{"compound": "Ag3K4O4", "space_group": "C2/m", "method": "r²SCAN", "largest atomic magnetic moment [μ_B]": 0.35, "saturation magnetization [T]": 0.00, "ferromagnetic stabilization energy relative to the lowest competing magnetic order [meV per magnetic atom]": -11.5}
{"compound": "Cs2Tl", "space_group": "Fm-3m", "method": "PBE", "largest atomic magnetic moment [μ_B]": 0.82, "saturation magnetization [T]": 0.00, "absolute value of the spin polarization at EF [%]": 0.0, "ferromagnetic stabilization energy relative to the lowest competing magnetic order [meV per magnetic atom]": -106}
{"compound": "MnCoGa2", "space_group": "I4/mmm", "method": "r²SCAN", "largest atomic magnetic moment [μ_B]": 3.53, "saturation magnetization [T]": 0.00, "absolute value of the spin polarization at EF [%]": 0.0, "ferromagnetic stabilization energy relative to the lowest competing magnetic order [meV per magnetic atom]": -36, "experiment": "MnCoGa2 (Fm-3m): saturation moment per atom 0.335 μB (5 K, magnetometry)"}
{"compound": "CdF4Fe", "space_group": "I41/amd", "method": "r2SCAN+U", "largest atomic magnetic moment [μ_B]": 3.34, "saturation magnetization [T]": 0.00, "ferromagnetic stabilization energy relative to the lowest competing magnetic order [meV per magnetic atom]": -3}
{"compound": "double perovskite Ba2EuNbO6", "space_group": "Fm-3m", "method": "PBE", "largest atomic magnetic moment [μ_B]": 5.92, "saturation magnetization [T]": 0.44, "absolute value of the spin polarization at EF [%]": 100, "ferromagnetic stabilization energy relative to the lowest competing magnetic order [meV per magnetic atom]": 2}
{"compound": "clinopyroxene Ge2MnNaO6", "method": "r2SCAN+U", "largest atomic magnetic moment [μ_B]": 3.36, "saturation magnetization [T]": 0.40, "ferromagnetic stabilization energy relative to the lowest competing magnetic order [meV per magnetic atom]": 2, "experiment": "ordered moment 1.92 μB (for Mn, 3 K, neutron powder diffraction)"}
{"compound": "Co2FeTi", "space_group": "P4/mmm", "method": "r²SCAN", "largest atomic magnetic moment [μ_B]": 3.15, "saturation magnetization [T]": 1.34, "absolute value of the spin polarization at EF [%]": 38, "ferromagnetic stabilization energy relative to the lowest competing magnetic order [meV per magnetic atom]": 32}
{"compound": "Cl3TlV", "space_group": "P63/mmc", "method": "PBE", "largest atomic magnetic moment [μ_B]": 2.24, "saturation magnetization [T]": 0.00, "ferromagnetic stabilization energy relative to the lowest competing magnetic order [meV per magnetic atom]": -200}